Simulation summary

1. Hf1 O4 Ti1 (space group Pmmm, orthorhombic): HSE03 theoretical band gap 3.11 eV; vs expt.: Hf1 O4 Ti1 (orthorhombic, Pbcn): optical gap 3.42 eV (film, as deposited, indirect allowed transition, XPS Hf:Ti 0.48:0.52, optical absorption)
2. In1 P1 (space group Cmc2_1, orthorhombic): MS2 theoretical band gap 0.94 eV; vs expt.: In1 P1 (F-43m): band gap 1.34 eV (298 K)
3. Cd5 S4 Se1 (space group Imm2, orthorhombic): HSE06@PBE theoretical band gap 1.72 eV
4. VTaC2 (space group P4/mmm), (110) surface, 4.4 Å film: GGA-PBEsol theoretical band gap 0.00 eV
5. orthorhombic tridymite (SiO2) (space group C2221), (110) surface, 13.1 Å film: HSE06@PBE theoretical band gap 3.68 eV; vs expt.: bulk SiO2 (quartz, P3121): band gap 9.0 eV (approximate)
6. Na2 O3 Te1 (space group P-3, trigonal): r²SCAN theoretical band gap 3.63 eV
7. As1 Zn1 (space group Pbca, orthorhombic), (001) surface, film 11.5 angstroms in thickness: HSE06@PBE theoretical band gap 1.10 eV; vs expt.: bulk As1 Zn1 (Pbca): band gap 0.9 eV (diffuse reflectance)
8. hcp Cu (space group P6_3/mmc, hexagonal), (0001) surface, film 8.3 angstroms in thickness: SCAN theoretical band gap 0.00 eV; vs expt.: bulk Cu (Fm-3m): band gap 0 eV (a metal, no gap)
9. Hf1 Pt3 S3 Se1 Te4, two-dimensional structure: GGA-PBE theoretical band gap 0.00 eV
10. t-HfO2: HSEsol theoretical band gap 6.15 eV; vs expt.: HfO2 (phase not stated): band gap 6.0 eV
11. As2 Ga1 In4 Sb3 (space group Cm, monoclinic), (010) surface, film 8.9 angstroms in thickness: GGA-PBEsol theoretical band gap 0.81 eV
12. In2Ga3Sc3N8 (space group Pm): r²SCAN theoretical band gap 1.69 eV
13. GaAl2Sb3 (space group P3m1), (11-20) surface, 6.5 Å film: HSE theoretical band gap 0.40 eV
14. α-PbO2-type GeO2 (space group Pbcn): PBE0@PBE theoretical band gap 4.40 eV; vs expt.: GeO2 (rutile, P42/mnm): band gap 4.68 eV (10 K, optical absorption)
15. ilmenite-type MgSnO3: HSE06@PBE theoretical band gap 4.62 eV; vs expt.: MgSnO3 (phase not stated): optical gap 3.38 eV (film, direct allowed, spray-deposited from 1:1 Mg:Sn solution, annealed at 500 C, Tauc plot)
16. As1 Co1 S1 (space group P2_13, cubic): HSE theoretical band gap 1.68 eV; vs expt.: As1 Co1 S1 (cobaltite, Pca21): band gap 0.6 eV (298 K)
17. As1 Na3 S4 (space group I-43m, cubic): GGA-PBEsol theoretical band gap 1.36 eV
18. CoSe (space group P63/mmc), (11-20) surface, 3.5 Å film: r²SCAN theoretical band gap 0.00 eV
19. Al1 Ga2 In1 Sb4 (space group R3m, rhombohedral), (11-20) surface, film 11.0 angstroms in thickness: GGA-PBE theoretical band gap 0.59 eV
20. O5 Ta1 V1 (space group P2_1/m, monoclinic), two-dimensional structure, 2L: HSE theoretical band gap 3.31 eV
21. GeSe2 (space group I-42d): HSEsol theoretical band gap 2.43 eV; vs expt.: GeSe2 (amorphous): optical gap 2.25 eV
22. ZnTe, (10-10) film, about 11 Å thick, with S for the outermost Te: HSE06@PBE theoretical band gap 2.28 eV
23. Bi2 S1 Sb2 Se1 Te4, two-dimensional structure: r²SCAN theoretical band gap 0.95 eV
24. S1 Se4 Sn5 (space group R-3m, rhombohedral), (11-20) surface, film 8.4 angstroms in thickness: DFT-LDA theoretical band gap 0.69 eV